According to PBEsol, CaBaOSe (P63mc, #186) has a calculated smallest direct gap of 2.915 eV.
According to r2SCAN+SOC, Y4CS3 (I4/mmm, #139) has an energy of formation of -1.93 eV/atom.
According to optB88-vdW, SbO2At (Cmcm, #63) (+2% biaxial strain in the (001) plane) (remark: doubtful: it relaxed to a cell whose proportions differ from the given one's by over 8%) has a volume of 24.5 Å³/atom.
According to PBEsol, PtZrGe (F-43m, #216) has an energy of formation of -1.03 eV/atom.
According to optB88-vdW, Co2LaGe2 (I4/mmm, #139) has a lowest optical phonon at the zone centre (negative if imaginary) of 129.2 cm⁻¹.
At the B3LYP level, InPO4 (F-43m, #216) shows a calculated band gap of 5.23 eV. In the lab, InPO4 (orthorhombic, Cmcm) shows a band gap of 4.5 eV.
According to r2SCAN, MgGeN2 (I-42d, #122) (-2.4% biaxial strain in the (110) plane) has a volume of 11.4 Å³/atom.
At the PET-OMat-S (machine-learned potential) level, Mo2Nb (P4/mmm, #123) shows an elastic constant C44 of 63.08 GPa, a Poisson's ratio (Hill average) of 0.339, a longitudinal speed of sound in a polycrystal of 5.909 km/s, a transverse speed of sound in a polycrystal of 2.913 km/s and an elastic Debye temperature of 382.2 K.
At the PBEsol+SOC level, Al2CuCo3 (P4mm, #99) (-1.5% biaxial strain in the (001) plane) shows a density of states within about 0.2 eV of the Fermi level of 0.725 states/eV per atom, a largest spin moment on one atom of 1.328 μB and a largest orbital moment on one atom, in size of 0.048 μB.
At the rev-vdW-DF2 level, ordered AlP0.2As0.8 (I-4, #82) shows a hole mass (harmonic mean over directions) of 0.266 m_e.
According to PBEsol, ZrPbO3 (P21/m, #11) (at 8 GPa) has a volume of 12.8 Å³/atom. Experiment gives ZrPbO3 (Pbam) at ambient pressure a volume of 14.27 Å³/atom (100 K, diffraction).
According to PBEsol, NbCsCl6 (R-3, #148) (at 6 GPa) (remark: without LO-TO splitting) has a top optical phonon of 387 cm-1.